Crystal	Symmetry	System	Theory	Remark	Volume per atom [A^3/atom]	observed
tetragonal AgCd<sub>2</sub>TlSe<sub>4</sub>	I-42m	-	OFR2	-	28.4	-
monoclinic CoTe<sub>5</sub>	P2/m	-	HSE06	doubtful: it relaxed to a cell whose proportions differ from the given one's by over 8%	30.5	-
orthorhombic SBr	Aea2	at 2 GPa	rVV10	doubtful: it relaxed to a cell whose proportions differ from the given one's by over 8%	25.4	SBr (Aea2) at ambient pressure: volume 30.02 Å³/atom (diffraction)
triclinic Cs<sub>2</sub>Hg<sub>3</sub>Hf<sub>2</sub>S<sub>8</sub>	P-1	-	HSE12s	-	31.1	-
orthorhombic LaRuC<sub>2</sub>	Cmcm	-	PBEsol	-	13.9	-
ErSc3In2N6	P3m1	-	PET-OMat-S (machine-learned potential)	-	12.5	-
monoclinic WMoS<sub>3</sub>Se	Cm	-	r2SCAN+D3(BJ)	-	18.6	-
orthorhombic WMo<sub>5</sub>	Cmmm	-	r2SCAN	-	15.7	-
rhombohedral strontium tungstate	R-3m	-	PBEsol	-	12.0	-
Ti2Sn	P63/mmc	+3% biaxial strain in the (0001) plane	LDA	-	18.0	unstrained Ti2Sn (P63/mmc): volume 17.81 Å³/atom (diffraction)
orthorhombic Ti<sub>6</sub>HfV<sub>2</sub>In<sub>3</sub>	Cmmm	-	HSE06	-	17.8	-
InGaAl3P5	R3m, #160	-	r2SCAN	-	21.5	-